| Compound | Symmetry | System | lab value | Method | Remark | Result |
|---|---|---|---|---|---|---|
| Cu2ZnSnS4 (CZTS) | I-4 | +0.8% (001) biaxial strain | - | PBEsol | - | strain energy 0.565 meV per atom; half-trace of the in-plane stress tensor (compression negative) 0.661 GPa |
| Cl1 O3 Rb1 | R3m | +1.6% [1-100] uniaxial strain, lateral dimensions fixed | - | PBE0 | - | calculated smallest valence-to-conduction band gap at the same k-point 7.784 eV |
| CsKCrF6 | F-43m | - | - | CHGNet 0.3.0 (machine-learned potential) | without LO-TO splitting | highest phonon wavenumber at q = 0 (without LO–TO splitting) 470 cm⁻¹ |
| cadmium magnesium oxide (CdMg3O4) | Cm | - | - | PET-OMat-S (machine-learned potential) | - | Hill-averaged shear modulus G_H 37.64 GPa; polycrystalline Young's modulus (Hill) 101.0 GPa; Poisson's ratio (Voigt–Reuss–Hill average) 0.341; polycrystalline longitudinal sound velocity 6.336 km/s; isotropic aggregate V_S 3.114 km/s; Debye temperature (elastic) 439.0 K |
| MgFe2O4 (magnesium ferrite) | I41/amd | -2.4% [100] uniaxial strain | unstrained MgFe2O4 (spinel, Fd-3m): saturation moment per atom = 0.157 μB (0 K) | PBEsol | - | magnetic moment 0.01 μB per atom |
| zirconium tantalum carbide (ZrTa4C5) | R-3m | - | - | r2SCAN | - | DOS near E_F (about ±0.2 eV) 0.269 states/eV per atom |
| Ti | P6/mmm | -1.6% biaxial strain in the (11-20) plane | - | MACE-MPA-0 (machine-learned potential) | - | strain energy 5.963 meV per atom; half-trace of the in-plane stress tensor (compression negative) -3.530 GPa |
| rutile tungsten dioxide | - | - | WO2 (P21/c): volume = 11.09 Å³/atom (diffraction) | PBE | - | cell volume per atom 11.1 Å³ per atom |